Computed values

ordered MgSe0.5Te0.5 (space group R-3m, no. 166) / HSE06 hybrid DFT / ΔH_f: -1.16 eV/atom
CaNi2Ga (space group P63/mmc) / DFT (PBEsol) / ΔH_f: -0.38 eV/atom
RhCo2Pt (space group I-4m2) / SevenNet-0 (machine-learned potential) / ΔH_f: -0.05 eV/atom
Mo7W2Ir3Pt3Al9 (space group P1, no. 1) / DFT (PBEsol) / ΔH_f: -0.22 eV/atom
Ba2Zr3O8 (space group C2/m, no. 12) / DFT-LDA (remark: doubtful: it includes the strain energy of another functional's geometry) / ΔH_f: -3.61 eV/atom
LaInO3 (space group P6_3/mmc, no. 194) / DFT (PBEsol) / ΔH_f: -2.56 eV/atom
Cu2CdGeS3Te (space group Cm, no. 8) / PET-OMAD-S+D3(BJ) (machine-learned potential) / ΔH_f: -0.36 eV/atom
SrCrF6 (space group R-3m, no. 166) / r2SCAN meta-GGA / ΔH_f: -3.32 eV/atom
MgLaCu2Al (space group I-4m2, no. 119) / TM (remark: doubtful: it includes the strain energy of another functional's geometry) / ΔH_f: -0.17 eV/atom
PdPt3Ge2 (space group Pmc21) / HSE06 hybrid DFT (remark: doubtful: it includes the strain energy of another functional's geometry) / ΔH_f: -0.60 eV/atom
Ba2Ca2MnCoN4 (space group Cm, no. 8) / BEEF-vdW (remark: doubtful: it includes the strain energy of another functional's geometry) / ΔH_f: -0.60 eV/atom
ZrNbSn2Se8 (space group Pm, no. 6) / MACE-MPA-0 (machine-learned potential) (remark: doubtful: it includes the strain energy of another functional's geometry) / ΔH_f: -0.66 eV/atom
LaYSc2O6 (space group Pmn21) / DFT (PBEsol) / ΔH_f: -3.61 eV/atom
TiRe3Pd10Cu2 (space group Pmmm, no. 47) / BEEF-vdW (remark: doubtful: it includes the strain energy of another functional's geometry) / ΔH_f: 0.20 eV/atom
VCr2Mn (space group I4/mmm, no. 139) / DFT (PBEsol) / ΔH_f: -0.12 eV/atom
RuCoAg2 (space group P-3m1, no. 164) / DFT-LDA (remark: doubtful: it includes the strain energy of another functional's geometry) / ΔH_f: 0.47 eV/atom
TaCo (space group Cmcm) / DFT (PBEsol) / ΔH_f: -0.21 eV/atom
CaAuZn3 (space group I4mm, no. 107) / HSE06 hybrid DFT (remark: doubtful: it includes the strain energy of another functional's geometry) / ΔH_f: -0.35 eV/atom
Zr2CrN3 (space group Immm, no. 71) / r2SCAN+rVV10 (remark: doubtful: it includes the strain energy of another functional's geometry) / ΔH_f: -1.58 eV/atom
ZrTiPd (space group P4/mmm, no. 123) / DFT-LDA (remark: doubtful: it includes the strain energy of another functional's geometry) / ΔH_f: -0.45 eV/atom
LaYRu2Pb2Si2 (space group P-1, no. 2) / r2SCAN+rVV10 / ΔH_f: -0.72 eV/atom
PtCu6 (space group R-3, no. 148) / PET-OMat-S (machine-learned potential) / ΔH_f: -0.08 eV/atom
Hf2Ni2Zn3 (space group C2/m) / vdW-DF-C09 (remark: doubtful: it includes the strain energy of another functional's geometry) / ΔH_f: -0.42 eV/atom
Pt3TeS2Se3 (space group Cm), sheet, 1 layer / r2SCAN meta-GGA (remark: doubtful: it includes the strain energy of another functional's geometry) / ΔH_f: -0.42 eV/atom
MgCd2ZnO4 (space group Cmmm, no. 65) / DFT (PBEsol) / ΔH_f: -1.48 eV/atom
pyrochlore In2Ge2O7 / DFT-LDA (remark: doubtful: it includes the strain energy of another functional's geometry) / ΔH_f: -2.05 eV/atom
YNiAl3 (space group Pnma, no. 62) / HSE06 hybrid DFT (remark: doubtful: it includes the strain energy of another functional's geometry) / ΔH_f: -0.67 eV/atom [experiment: formation enthalpy = -299 kJ/mol (high-temperature direct synthesis calorimetry)]
Ni2InGa2 (space group P-3m1, no. 164) / r2SCAN meta-GGA / ΔH_f: -0.29 eV/atom
Sc2C (space group P-3m1, no. 164) / r2SCAN meta-GGA / ΔH_f: -0.60 eV/atom
LaSc2Ga2 (space group I4/mmm, no. 139) / DFT-LDA (remark: doubtful: it includes the strain energy of another functional's geometry) / ΔH_f: -0.52 eV/atom
RhCo (space group P-3m1, no. 164) / r2SCAN meta-GGA / ΔH_f: 0.05 eV/atom
AlInGaTe3 (space group C2/m) / SCAN (remark: doubtful: it includes the strain energy of another functional's geometry) / ΔH_f: -0.24 eV/atom